Computed values

| formula | space group | functional | volume [Å³/atom] | observed |
|---|---|---|---|---|
| WRe$_2$N | #187 | r²SCAN | 12.6 | - |
| Ni$_2$Pd$_3$ | #15 | r²SCAN | 13.5 | - |
| PbCdTeO$_6$ | #163 | r2SCAN+rVV10 | 13.2 | - |
| LiSc$_6$RhBr$_{12}$ | #148 | r2SCAN+rVV10 | 26.2 | - |
| Rh$_2$Sn$_3$S$_3$ | #148 | r2SCAN+rVV10 | 20.6 | - |
| NiCu11Ge3Sb | P21/m | HSE | 13.1 | - |
| Cu$_3$Ga | #59 | r²SCAN | 12.1 | - |
| K$_2$Ta$_5$N$_8$ | #10 | r²SCAN | 12.6 | - |
| GaHfTe | #129 | r²SCAN | 21.4 | - |
| CsMnO$_4$ | #62 | r2SCAN+rVV10 | 18.2 | volume 19.32 Å³/atom (diffraction) |
| chalcopyrite CuAlS$_2$ | - | r²SCAN | 18.3 | volume 18.57 Å³/atom (diffraction) |
| Zr$_3$O$_3$N$_2$ | #36 | r²SCAN | 14.2 | - |